DFT results

- BaSrNbTiO6 (Pmmm): MACE-MPA-0 (machine-learned potential) mean atomic volume 13 Å3/atom
- V4CoAs (No. 124): DFT-PBE lattice parameter a 5.758 Å, lattice constant c 4.880 Å
- infinite-layer CaCuO2: DFT-PBEsol lattice parameter a 3.824 Å, lattice constant c 3.153 Å, volumetric mass density 4.883 g/cm³, avg. NN distance rNN 2.054 Å, min. Ca–1NN distance 2.478 Å, d_max from Ca to its first coordination shell 2.478 Å; vs measured: a = 3.85, c = 3.16 Å (tetragonal)
- NaAlTe2 (No. 140): DFT-PBEsol mean atomic volume 28 Å3/atom
- Pt2S3Se (No. 156): DFT (LDA) (remark: without LO-TO splitting) maximum zone-center phonon frequency (no LO-TO splitting) 341 1/cm
- ScGe2SbTe5 (No. 156): DFT (LDA) calculated smallest direct gap 0.491 eV
- Pb2HfSnO6 (No. 25), [100] axis strained uniaxially by +0.8%: DFT-PBEsol lattice parameter a 4.130 Å, lattice constant b 8.136 Å, lattice constant c 4.144 Å, volumetric mass density 9.632 g/cm³, avg. NN distance rNN 2.132 Å, min. Sn–1NN distance 2.015 Å
- W2Hf2S5Se3 (P3m1), on the lattice of W2Mo2S5Se3: PW91 electronic density of states near the Fermi level (within about 0.4 eV) 0.374 states/eV per atom
- Sr2RuNbO6 (No. 87): DFT-PBEsol magnetic moment 0.1 μ_B/atom
- InB2N2P (P3m1): DFT-HSE06 calculated smallest direct gap 1.256 eV
- Al3As2Sb (No. 156): r2SCAN+D3(BJ) average electron effective mass 0.21 m_0
- C, ultrathin sheet, in-plane εxx = εyy = +1.2%: PET-OMat-S (machine-learned potential) E_strained − E_unstrained 9.451 meV per atom, mean in-plane 2D stress (positive = tensile) 4.664 N/m
- CrCoAs (P-62m): AM05 (remark: not the ground state) magnetic moment 1.0 μ_B/atom
- L12 Fe3Pt, [001] axis strained uniaxially by +1%: TPSS magnetic moment 2.1 μ_B/atom; vs measured: unstrained Fe0.75Pt0.25 (alloy, Fm-3m): saturation moment per atom 2.02 μB (experiment)
- Al4SeS3 (No. 6): PET-OMat-S (machine-learned potential) E_f -0.8 eV per atom
- SrCuPt (No. 74): DFT-PBEsol mean atomic volume 19 Å3/atom
- Si3C5 (No. 215), (001)-plane biaxial strain: -2.25%: DFT-r2SCAN mean atomic volume 9 Å3/atom
- TiCrP (P-62m): PET-OMat-S (machine-learned potential) E_f -1.0 eV per atom
- GeSi2O6 (C222): GLLB-SC (remark: doubtful) reciprocal of the direction-averaged inverse hole effective mass 3.556 m_0
- Cs2FI (No. 166): DFT-PBE lowest ω_opt(Γ) (< 0 if imaginary) 38.38 1/cm
- SrCaSi (No. 62), +2% biaxial strain in (001), no Poisson relaxation: PET-MAD-S 1.6 (machine-learned potential) E_strained − E_unstrained 6.286 meV per atom, half-trace of the in-plane stress tensor (compression negative) 1.590 GPa
- LaGdV2O6 (No. 123): DFT-r2SCAN (remark: not the ground state) mean atomic volume 12 Å3/atom
- ZrWC2 (No. 187), [1-100] axis strained uniaxially by +1.2%: SevenNet-0 (machine-learned potential) E_strained − E_unstrained 1.180 meV per atom, stress along the uniaxial loading direction (positive for tension) 2.631 GPa
- cubic BaBiO3 (Fm-3m): SevenNet-l3i5 (machine-learned potential) mean atomic volume 17 Å3/atom; vs measured: volume 16.90 Å³/atom (diffraction)
- GaAl2P3 (No. 156), (0001)-plane biaxial strain: -1.6%: DFT (LDA) average electron effective mass 0.33 m_0
- Sr2Mn2O5 (Pbam), -1.5% biaxial strain in the (010) plane: PBE+U (remark: not the ground state) highest spin magnetic moment among all atomic sites 3.796 μB; vs measured: unstrained Sr2Mn2O5 (Pbam): ordered moment 3.44 μB (for Mn, 20 K, neutron powder diffraction)
- Pb3W2O9 (No. 167): DFT-PBE reciprocal of the direction-averaged inverse hole effective mass 0.845 m_0
- hexagonal WO3 (P6/mmm): CHGNet 0.3.0 (machine-learned potential) (remark: doubtful) total energy with respect to the P4/ncc structure 6.59 meV per atom
- Pb4Zn2SeTe5 (No. 6), [100] axis strained uniaxially by -1%: PBE0@PBE calculated smallest direct gap 2.077 eV
- CoMnFeS4 (No. 74): DFT-PBE (remark: not the ground state) mean atomic volume 15 Å3/atom
- Pb2TiSnO6 (No. 123): DFT-PBE mean atomic volume 13 Å3/atom
- orthorhombic BaTiO3: DFT-HSE06 calculated band gap 3.6 eV; vs measured: BaTiO3 (P4mm): band gap 3.4 eV